formula, space group, system, experiment, functional, result
ZrTi2B6, R-3m, -, -, DFT-PBE, cell volume per atom 9.2 A^3/atom
RbKTe, F-43m, -, -, DFT-PBEsol, mass density 2.950 g/cc; ⟨d_NN⟩ 3.586 Å; unit-cell parameter a 8.280 Å; mean interatomic distance between potassium and its 4 nearest neighbouring atoms 3.586 Å; mean interatomic distance between rubidium and its 4 nearest neighbouring atoms 3.586 Å
cubic BAs, F-43m, -, volume = 13.63 Å³/atom (diffraction), PET-OMAD-S (machine-learned potential), cell volume per atom 13.6 A^3/atom
2H-tin disulfide, -, biaxially strained by -1% in the (0001) plane, "unstrained SnS2 (P-3m1): electron mobility = 51.5 cm²/(V s) (295 K, Hall mobility, highest value in a review's table)", PBEsol on HSE06 bands with spin–orbit coupling, "electron mobility (directional average, 300 K) 73.90 cm2/V·s; 300 K electron mobility averaged within the strain plane 80.47 cm2/V·s; electron drift mobility at 300 K, perpendicular to the strain plane 60.76 cm2/V·s; directionally averaged hole mobility at 300 K 12.12 cm2/V·s; μ_h (strain-plane average, 300 K) 7.328 cm2/V·s; p-type carrier mobility at 300 K, perpendicular to the plane of applied strain 21.72 cm2/V·s"
CaAl2Si2-type BaCd2As2, -, -, "band gap = 0.73 eV (powder, photoluminescence)", DFT-r2SCAN, computed band gap 0.74 eV
TiSiC2, R3m, -, -, GW (G₀W₀@PBE), computed band gap 1.74 eV
fcc copper, -, biaxially strained by -1.6% in the (001) plane, "unstrained Cu (Fm-3m): plasma energy = 9.3 eV (bulk), plasma energy = 9.3 eV (optical constants), plasma energy = 8.7 eV (Drude fit with constant interband permittivity)", rVV10, "average DOS within approximately ±0.2 eV of the Fermi level 0.304 states/eV per atom; average v_F 10.93 10⁵ m/s; ħω_p (directional average) 8.916 eV; ω_p (basal plane) 8.900 eV; ħω_p,c 8.948 eV; ⟨ρλ⟩ (orientational average) 6.778 10⁻¹⁶ Ω m²"
YAg2Sn, Fm-3m, -, -, LAK, bulk modulus B 68 GPa
zinc-blende cadmium telluride, -, "(001)-plane biaxial strain: +1%, cell clamped out of plane", "unstrained CdTe (zincblende, F-43m): hole mass = 0.66 m_e (77 K)", PBE+SOC, direction-averaged hole mass m_h (harmonic mean) 0.092 m₀
Li2RhAl, F-43m, -, -, PET-OMAD-S (machine-learned potential), bulk modulus B 85 GPa
B2 nickel monoaluminide, Pm-3m, -, -, DFT (LDA), average DOS within approximately ±0.4 eV of the Fermi level 0.415 states/eV per atom
CaPb3, Pm-3m, on the lattice of LaPb3, "unstrained CaPb3 (L1_2, Pm-3m): band gap = 0 eV (a metal, no gap)", DFT-PBEsol, computed band gap 0.00 eV
zinc-blende aluminum arsenide, -, at 0.5 GPa, AlAs (F-43m) at ambient pressure: volume = 22.67 Å³/atom (diffraction), GFN1-xTB (tight binding), cell volume per atom 21.5 A^3/atom
Mo2IrCu, P4mm, -, -, DFT-PBEsol, average DOS within approximately ±0.2 eV of the Fermi level 1.192 states/eV per atom; average v_F 2.234 10⁵ m/s
beta-HgS, F-43m, -, volume = 25.05 Å³/atom (diffraction), rSCAN, cell volume per atom 26.1 A^3/atom
antifluorite lithium selenide, -, at 1.5 GPa, -, GW (G₀W₀@PBE), computed minimum vertical band gap 5.303 eV